DFT results

crystal	space group	case	theory	remark	result	measured
copper ruthenium oxide CuRuO₅	C2/c, #15	-	r2SCAN+rVV10	the magnetic order is undecided	magnetic moment 0.06 μB/atom	-
chromium tin carbide Cr₃SnC	Pm3̄m, #221	-	r2SCAN	-	density 7.01 g/cm³; cohesive energy 4.21 eV/atom; states at Fermi level 0.558 per eV per atom	-
calcium chromium antimonide CaCrSb	P4/nmm, #129	gap: HSE06, wavelength: 589, thickness: 500	r2SCAN+rVV10	-	calculated Kane energy of the transition across the least direct gap 0.00 eV	-
VO(AsO₄)	Cc, #9	(010) surface plane	r2SCAN	-	ionization potential 8.43 eV	-
Ti₂CuBe₃ intermetallic	P6₃/mmc, #194	-	r2SCAN	-	volume 11.6 Å³/atom	-
cesium lithium magnesium hydride CsLi₄MgH₇	P6₃mc, #186	-	r2SCAN	-	formation energy -0.37 eV/atom	-
FeV₃S₄Cl₄	Cc, #9	-	r2SCAN+D4	-	formation energy -1.28 eV/atom	-
CoBe₂ intermetallic	P6/mmm, #191	spin-restricted	r2SCAN	-	density 5.13 g/cm³; cohesive energy 4.28 eV/atom; states at Fermi level 0.419 per eV per atom	-
Ag2CuSbO4	P1	-	r2SCAN+rVV10	-	volume 12.9 Å³/atom	-
Co₇Ni₂Al intermetallic	P2/m, #10	-	r2SCAN	-	shear modulus 79 GPa; Young's modulus 209 GPa	-
ScTiFe3Si	P63mc	(20-23) surface	r2SCAN	-	surface energy 2.38 J/m2	-
CrV₂O₃F₃	Pmn2₁, #31	-	r2SCAN+U	-	magnetic moment 0.78 μB/atom	-
calcium tungsten indium arsenide Ca₃WInAs₅	Pm, #6	-	r2SCAN	-	formation energy -0.76 eV/atom	-
NiCu₆Sn intermetallic	Pmmn, #59	-	r2SCAN	-	volume 12.7 Å³/atom	-
lithium iron nitride LiFe₄N₄	I4/m, #87	(110) surface plane	r2SCAN	-	work function 3.45 eV	-
molybdenum rhenium hydride Mo₂Re₂H₃	Pbam, #55	-	PBEsol	-	density 14.51 g/cm³; energy above competing phases 10 meV/atom; states at Fermi level 0.33 per eV per atom	-
iron cobalt boride Fe₄CoB₃	I4/mcm, #140	(310) surface plane	PBEsol	-	surface energy 3.28 J/m2	-
MnBO₃	C2/c, #15	-	r2SCAN+U	-	formation energy -2.34 eV/atom	-
MgSiN₂	R3̄m, #166	-	HSE06	-	calculated band gap 5.79 eV	MgSiN2 (wurtzite-type superstructure, orthorhombic, Pna21): band gap 5.6 eV (powder, X-ray absorption and emission spectroscopy)
niobium vanadium selenide Nb₂VSe₉	P1̄, #2	-	r2SCAN+rVV10	the magnetic order is undecided	largest atomic moment 1.69 μB; magnetisation 0.00 T; size of the spin polarisation at Fermi level 0.00 %; lead of parallel spins over the best other order -4 meV per magnetic atom	-
Ga2SiO3	P63/mmc	no spin	r2SCAN	-	density 3.45 g/cm³; cohesive energy 5.07 eV/atom	-
Cd₄AsSe₂I	I4̄2m, #121	-	r2SCAN+rVV10	-	formation energy -0.52 eV/atom	-
copper silicide Cu₄Si₃	I4̄m2, #119	-	r2SCAN	-	volume 14.1 Å³/atom	-
τ-MnAl	P4/mmm	(100) surface	r2SCAN	-	surface energy 1.91 J/m2	-
cesium copper oxide Cs₂CuO₃	Cmcm, #63	-	r2SCAN	-	formation energy -0.94 eV/atom	-
NiO	P63/mmc	transition: Néel	r2SCAN+U fit to orders	-	mean-field Néel temperature by the fit to orders 362 K; Curie-Weiss temperature by the fit to orders -319 K; magnon bandwidth by the fit to orders 101 meV; magnon speed by the fit to orders 30.5 km/s	NiO (Fm-3m): Curie-Weiss temperature -1310 K, highest magnon energy 117 meV (roughly, at 78 K, by inelastic neutron scattering, on a crystal with four domains)
NiTiTe4	P2/c	-	r2SCAN+rVV10	-	magnetic moment 0.00 μB/atom	-
barium nickel oxide Ba₃Ni₂O₆	I4/mmm, #139	-	r2SCAN	the magnetic order is undecided	magnetic moment 0.00 μB/atom	-
HfTi₇ intermetallic	Fm3̄m, #225	double counting: fixed, bands: pbesol, kelvin: 600	PBEsol+DMFT at 600 K with a fixed double counting, paramagnetic	-	paramagnet's gap by DMFT 0.0 eV; mass enhancement by DMFT 1.22; electronic heat capacity coefficient γ by DMFT, per formula unit 40.7 mJ/(mol K²); paramagnet's largest lasting local moment along one axis by DMFT 0.26 μB; largest instantaneous local moment along one axis by DMFT 1.69 μB	-
BiTi2O6	P-62m	-	r2SCAN+rVV10	-	volume 12.3 Å³/atom	-
BeSi₂O₅	Pnma, #62	-	r2SCAN	-	bulk modulus 204 GPa	-
lithium rhodium beryllium hydride Li₄RhBeH₄	P4mm, #99	-	a learned potential, on a structure that the potential relaxed and DFT didn't	-	volume by a learned potential, on a structure that it relaxed and DFT didn't 8.35 Å³ per atom; formation energy by a learned potential, on a structure that it relaxed and DFT didn't -0.459 eV per atom; energy above rivals by a learned potential, on a structure that it relaxed and DFT didn't 46 meV per atom	-